Simulation summary

orthorhombic Ge2CSe6 (C222), under 4.5 GPa by r²SCAN+D3(BJ)-ATM => V/N 26.7 Å3/atom
orthorhombic SiS2 (Ibam) by optB88-vdW => V/N 24.3 Å3/atom; vs expt.: volume 24.96 Å³/atom (diffraction)
MgSnO2, two-dimensional (2D) nanosheet, uniaxial Δa/a0 = +3%, with a the shortest lattice vector by r2SCAN meta-GGA => theoretical smallest direct gap 3.292 eV
rhombohedral ordered Sc0.5Ga0.5N (R-3m), -1% equibiaxial strain in (0001) by DFT-LDA => theoretical smallest direct gap 2.768 eV
trigonal SnPbLi2S5 (P3m1) by DFT-LDA => V/N 19.3 Å3/atom
trigonal GeSi2 (P3m1) by MACE-MPA-0 (machine-learned potential) => V/N 21.3 Å3/atom
trigonal ordered TaWSe2.5Te1.5 (P3m1), +1.5% equibiaxial strain in (0001) by rev-vdW-DF2 => V/N 23.6 Å3/atom
cubic ZrO2 (Fm-3m), at 6 GPa by MACE-MPA-0+D3(BJ) (machine-learned potential) => V/N 11.0 Å3/atom; vs expt.: ZrO2 (Fm-3m) at ambient pressure: volume 11.34 Å³/atom (diffraction)
rhombohedral ordered Ga0.5Al0.5N (R3m), +3% equibiaxial strain in (0001) by DFT (PBE) => wavenumber of the lowest-lying optical phonon at the Brillouin zone centre (negative if imaginary) 181.1 cm-1
tetragonal Ni3Co3Mg2C2 (P4mm) by DFT-LDA => crystallographic density Dx 6.893 g/cc, nearest-neighbor distance averaged over all atoms 1.999 Å, a 3.713 Å, unit cell dimension c 7.434 Å
rhombohedral Li5NCl2 (R-3m) by DFT (PBE) => V/N 14.2 Å3/atom
L21 AlFeCo2, keeping the Co2FeSi lattice by PW91 (remark: doubtful) => average DOS within approximately ±0.2 eV of the Fermi level 0.263 states/eV per atom, spin polarization near the Fermi level 60.39 %
cubic BiAuIn2 (F-43m), keeping the Li2AuBi lattice by DFT (PBE) => average DOS within approximately ±0.2 eV of the Fermi level 0.401 states/eV per atom
fluorite-type CoSi2 (Fm-3m), -0.75% equibiaxial strain in (111) by DFT (PBEsol) => theoretical bandgap 0.00 eV
monoclinic AlYIn2N4 (Cm) by DFT (PBE) => mean bond length between the Y site and its 4 nearest neighbours 2.221 Å
monoclinic ordered Al0.5Ga1.5O3 (Cm) by DFT (PBEsol) (remark: doubtful) => crystallographic density Dx 5.343 g/cc, lattice parameter β (conventional cell) 103.6 deg